DFT results

According to PET-OMat-S (machine-learned potential), VMoC in I-4m2 has an E_form of -0.24 eV per atom.

At the HSE06@PBE level, CsInO2 in P6_3/mmc (P = 16 GPa) shows a calculated lowest direct bandgap of 4.285 eV.

According to PW91, GeBi2Te4 in I-4m2 has a mean atomic volume of 34.3 Å³ per atom. In experiments on GeBi2Te4 (R-3m), the volume is 29.61 Å³/atom (diffraction).

At the PBEsol0 level, cubic SrSnO3 (P = 8 GPa) shows a calculated bandgap of 4.00 eV. In experiments on SrSnO3 (Pnma) at ambient pressure, the band gap is 3.93 eV.

According to GGA-PBEsol, ordered W0.25Mo0.75 in P2/m (+4.5% uniaxial strain parallel to [100]) has a density of states N(E) averaged over approximately E_F ± 0.2 eV of 0.587 states/eV per atom, a Fermi velocity averaged over the Fermi surface of 6.727 10⁵ m/s, a total energy per atom referenced to zero strain of 26.96 meV/atom and an axial stress under uniaxial loading (tensile positive) of 12.48 GPa.

At the GGA-PBE level, PtNi3Ge2Si2 in Pm shows a mean atomic volume of 13.8 Å³ per atom.

According to LAK, BiAlO3 in Pmm2 (remark: doubtful) has a density of states N(E) averaged over approximately E_F ± 0.2 eV of 0.058 states/eV per atom.

According to GGA-PBE, Ba2HfPbO6 in P4/mmm (-1.2% uniaxial strain parallel to [001]) has a conduction-band effective mass of 0.18 m₀.

At the GGA-PBE level, GaAl4Sb5 in I-4 shows a mean atomic volume of 30.2 Å³ per atom.

According to GGA-PBE, Nb3W4Mo in Cmm2 has a unit-cell edge length a of 3.212 Å, a cell length b of 4.546 Å, a cell length c of 18.36 Å, a mass per unit volume of 13.75 g/cm3, a mean nearest-neighbour distance of 2.752 Å and a min. W–1NN distance of 2.724 Å.

According to GGA-PBE, B2 FeCo in Pm-3m has a unit-cell edge length a of 2.843 Å, a mass per unit volume of 8.297 g/cm3 and a mean nearest-neighbour distance of 2.462 Å. Measurements on it find a = 2.856 Å and a density of 8.2 g/cm³ (wairauite).

According to PET-OMat-S (machine-learned potential), Ti2Pt2SiGe in P-4m2 ((001) biaxial strain, ε_∥ = +1.6%, ε_⊥ = 0) has a total energy per atom referenced to zero strain of 9.230 meV/atom and a mean in-plane stress (negative in compression) of 5.080 GPa.

At the MACE-MPA-0 (machine-learned potential) level, ScNi6C2Te2 in Pm ((100) biaxial strain, ε_∥ = +2.4%, ε_⊥ = 0) shows a total energy per atom referenced to zero strain of 7.262 meV/atom and a mean in-plane stress (negative in compression) of 3.196 GPa.

At the GGA-PBE level, Hf3Fe4Ge4 in Immm shows an E_form of -0.45 eV per atom.

At the rev-vdW-DF2 level, AlBN2 in Pmma (P = 4.5 GPa) shows a directionally averaged hole effective mass (harmonic mean) of 1.430 m₀.

At the MACE-MPA-0 (machine-learned potential) level, B2 PdAl in Pm-3m (+1% biaxial strain in the (110) plane, other dimensions held) shows a total energy per atom referenced to zero strain of 2.880 meV/atom and a mean in-plane stress (negative in compression) of 3.107 GPa.

According to GGA-PBE, ZnSiN2 in R3m (-3% (0001) biaxial strain) has a total energy per atom referenced to zero strain of 24.86 meV/atom and a mean in-plane stress (negative in compression) of -12.70 GPa.

At the Vashishta (force field) level, zinc-blende InP in F-43m (-2.25% uniaxial strain parallel to [110]) (remark: without LO-TO splitting) shows a highest optical phonon frequency at Γ of 328 cm-1. Experimentally, unstrained InP (zinc blende (B3), F-43m) has a highest zone-centre phonon of 306.9 cm⁻¹ (confocal micro-Raman).

According to GGA-PBEsol, MgZnSc4Se8 in F-43m (-1% biaxial strain in the (001) plane) has a directionally averaged hole effective mass (harmonic mean) of 0.334 m₀, a total energy per atom referenced to zero strain of 1.093 meV/atom and a mean in-plane stress (negative in compression) of -0.698 GPa.

According to AM05+U, MgCo2O3 in P3m1 has a net magnetization of 1.00 μB/atom.

According to r²SCAN, an atomically thin sheet of GeS (-0.5% in-plane biaxial strain) has an ionization potential (IP) of 5.24 eV.

At the MACE-MPA-0 (machine-learned potential) level, rhombohedral BiFeO3 in R3c shows a mean atomic volume of 13.1 Å³ per atom. Experimentally, it has a volume of 12.48 Å³/atom (diffraction).

At the r²SCAN level, PtSn4-type IrSn4 (+1.5% (001) biaxial strain) shows a unit-cell edge length a of 6.439 Å, a cell length b of 11.84 Å, a cell length c of 6.216 Å, a mass per unit volume of 9.351 g/cm3, a mean nearest-neighbour distance of 2.769 Å and a min. Ir–1NN distance of 2.769 Å.

At the GFN1-xTB (tight binding) level, NiTi2S2Se2 in Cm (under uniaxial strain of -3% in the [100] direction, other dimensions fixed) (remark: doubtful: it relaxed to a cell whose proportions differ from the given one's by over 8%) shows a calculated bandgap of 0.00 eV.

According to GW (G0W0 from PBE), ordered Cs0.5Rb0.5Cl in P-3m1 ((0001) biaxial strain, ε_∥ = +3%, ε_⊥ = 0) has a calculated lowest direct bandgap of 7.527 eV.

According to PET-OMat-S (machine-learned potential), Ta2Nb2CN3 in P4/mmm has a lowest zone-center optical phonon frequency (negative if imaginary) of -241.7 cm-1.

At the SevenNet-0 (machine-learned potential) level, NbCoCu in Imma (-1.2% uniaxial strain parallel to [001]) shows a mean atomic volume of 13.1 Å³ per atom.

According to MACE-MPA-0 (machine-learned potential), BaMnPAs in I4/mmm (P = 2 GPa) has a mean atomic volume of 21.3 Å³ per atom.

At the PET-OMat-S (machine-learned potential) level, ordered AgI0.5Br0.5 in P4/mmm shows an E_form of -0.35 eV per atom.

According to MACE-MPA-0 (machine-learned potential), NaP2BiSe6 in P2_1 (+1% (001) biaxial strain) has a mean atomic volume of 27.4 Å³ per atom.

At the GGA-PBE level, HfSn3O8 in P2/m (constrained to the HfTi3O8 lattice) shows a conduction-band effective mass of 0.32 m₀.

According to LDA, CuP2 in P2_1/c (sheared by +1.5% between the [010] and [001] axes) (remark: doubtful) has a conduction-band effective mass of 0.36 m₀.